* Ge1 O4 Si1 (P21), -0.8% biaxial strain in the (001) plane: PBEsol lattice constant a 4.960 Å, lattice constant b 4.997 Å, lattice constant c 7.040 Å, density 3.135 g/cm³, mean distance to the nearest neighbour 1.666 Å, shortest distance from Ge to its first shell of neighbours 1.742 Å
* Ga3 In1 S4 (P3m1), +1% biaxial strain in the (0001) plane: r2SCAN+rVV10 mean electron mass 0.20 m_e
* sodium lanthanum titanate (NaLaTi2O6) (I-42m): SevenNet-0 (machine-learned potential) volume 11.8 Å³/atom
* Co2Ni5Al7 (P2/m): LDA shortest distance from Al to its first shell of neighbours 2.429 Å, longest distance from Al to its first shell of neighbours 2.870 Å
* manganese metavanadate (MnV2O6) (C2/m), at 8 GPa: PBE largest spin moment on one atom 4.111 μB
* Hf3Mo3C2N4 (P-3m1), at 10 GPa: r2SCAN change in volume -3.368 %
* Mn3 Pd1 (Pmm2): PET-OMat-S (machine-learned potential) lowest optical phonon at the zone centre (negative if imaginary) 108.9 cm⁻¹
* Cd6 Se1 Te5 (P-3m1): PBEsol+D3 (remark: doubtful) density of states within about 0.4 eV of the Fermi level 0.303 states/eV per atom
* Al1 Ga1 Si6 Zr10 (P-31m): PET-MAD-S 1.6 (machine-learned potential) lowest optical phonon at the zone centre (negative if imaginary) 108.3 cm⁻¹
* Ba1 Bi1 Cl8 La1 (C2), -1% uniaxial strain along [010]: vdW-DF-C09 hole mass (harmonic mean over directions) 1.637 m_e
* zinc-blende CdS (F-43m): PBE+D3(BJ) energy of formation -0.67 eV/atom; vs experiment: formation enthalpy = -148 kJ/mol (give or take 0.022, at 298 K, by oxide melt solution calorimetry)
* dicobalt silicide (Co2Si) (P63/mmc), at 16 GPa: PBEsol lattice constant a 3.783 Å, lattice constant c 4.724 Å, density 8.280 g/cm³, mean distance to the nearest neighbour 2.243 Å, shortest distance from Co to its first shell of neighbours 2.184 Å, longest distance from Co to its first shell of neighbours 2.483 Å; vs experiment: Co2Si (α (orthorhombic), Pnma) at ambient pressure: density = 7.42 g/cm³
* hexagonal close-packed osmium: r2SCAN volume 14.0 Å³/atom; vs experiment: volume = 13.99 Å³/atom (diffraction)
* HgInGaSe4 (Aem2): PET-OMat-S (machine-learned potential) bulk modulus 27 GPa
* LaBiAl2O6 (R32): SevenNet-l3i5 (machine-learned potential) (remark: without LO-TO splitting) top optical phonon 713 cm-1
* Fe1 Mn1 Ni1 Pt1 (Pmmm), +3% uniaxial strain along [100], other dimensions held: TPSS density of states within about 0.2 eV of the Fermi level 1.034 states/eV per atom, spin polarisation near the Fermi level -51.44 %, largest spin moment on one atom 3.449 μB
* Al2 Ga1 Sb3 (I-4m2), +0.5% uniaxial strain along [001]: PBEsol (remark: without LO-TO splitting) top optical phonon 334 cm-1
* Mg1 O2 Zn1 (Cm): LDA shortest distance from Zn to another atom 1.946 Å
* Ta1 W6 (Fmmm), -1% biaxial strain in the (010) plane: PBE theoretical band gap 0.00 eV
* Al1 Bi2 Fe1 O6 (R-3), -2% biaxial strain in the (0001) plane: PBE lattice constant a 5.469 Å, lattice constant c 13.44 Å, density 8.538 g/cm³, mean distance to the nearest neighbour 2.018 Å, shortest distance from O to its first shell of neighbours 1.917 Å, longest distance from O to its first shell of neighbours 2.033 Å
* Mo7 W1 (P2/m), +1.6% biaxial strain in the (100) plane, other dimensions held: PBE theoretical band gap 0.00 eV
* In6P2As3Sb (P3m1), +1% biaxial strain in the (0001) plane: PBEsol density of states within about 0.4 eV of the Fermi level 0.462 states/eV per atom, energy relative to the unstrained cell 1.629 meV/atom, mean in-plane stress, positive in tension 1.004 GPa
* Cr2 Ge1 S6 Si1 (R3): r2SCAN+rVV10 (remark: not the ground state) energy of formation -0.83 eV/atom
* Pb1 Sn1 Te2 (P4/mmm): PW91 volume 34.2 Å³/atom